HfPt2 (Cmcm) was studied in r2SCAN, where its V/N equals 17 Å3/atom.
Within r2SCAN, Cu2Sc2Ge4O13 (P2_1/m) is found to have a V/N of 13 Å3/atom. In the lab, it shows a volume of 12.42 Å³/atom (diffraction).
Within r²SCAN+rVV10, Ba3CuPaS6 (Cc) is found to have a V/N of 28 Å3/atom.
Within r²SCAN+U, NaNiF3 (Cmcm) is found to have a V/N of 11 Å3/atom. When NaNiF3 (Cmcm) is measured, the volume is 11.26 Å³/atom (293 K, diffraction).
Within r2SCAN, Au7In3 (P-1) is found to have a V/N of 20 Å3/atom. Experimentally, Au7In3 (P-3) has a volume of 18.32 Å³/atom (diffraction).
LaCuInGa2 (Imm2) was studied in r2SCAN, where its V/N equals 21 Å3/atom.
HgH2P4O12 (P2_1/c) was studied in r2SCAN, where its V/N equals 13 Å3/atom.
Within r2SCAN, ZrNi15In4 (P4/mmm) is found to have a V/N of 13 Å3/atom.
Gd2AuGe (Amm2) was studied in r2SCAN, where its V/N equals 24 Å3/atom.
Within r2SCAN, Sr2NiPd3As4 (P-4m2) is found to have a V/N of 19 Å3/atom.
Within r2SCAN, Ca3Au4Al2 (C2/m) is found to have a V/N of 22 Å3/atom.
GaSn2 (R-3m) was studied in r2SCAN, where its V/N equals 24 Å3/atom.
Within r²SCAN+rVV10, CsYScI6 (C2) is found to have a V/N of 48 Å3/atom.
AgScUSe4 (Imma) was studied in r²SCAN+rVV10, where its V/N equals 27 Å3/atom.
Sr2P3 (Pnna) was studied in r2SCAN, where its V/N equals 25 Å3/atom.
ZnSb2 (P21/c) was studied in r²SCAN+rVV10, where its V/N equals 30 Å3/atom.
Within r2SCAN, MgNi6In6 (Immm) is found to have a V/N of 16 Å3/atom.
Within r2SCAN, Y2ScRu3 (Cmmm) is found to have a V/N of 18 Å3/atom.
ordered AgTe1.5S0.5 (Cc) was studied in r²SCAN+rVV10, where its V/N equals 26 Å3/atom.
BaCuGe (P-6m2) was studied in r2SCAN, where its V/N equals 26 Å3/atom.
Within r²SCAN+rVV10, Ce2SeS2 (Immm) is found to have a V/N of 32 Å3/atom.
Na4PaF10 (P4/m) was studied in r2SCAN, where its V/N equals 13 Å3/atom.
NiPd2Pt (C2/m) was studied in r2SCAN, where its V/N equals 14 Å3/atom.
ReH6Cl12 (P-1) was studied in r²SCAN+rVV10, where its V/N equals 21 Å3/atom.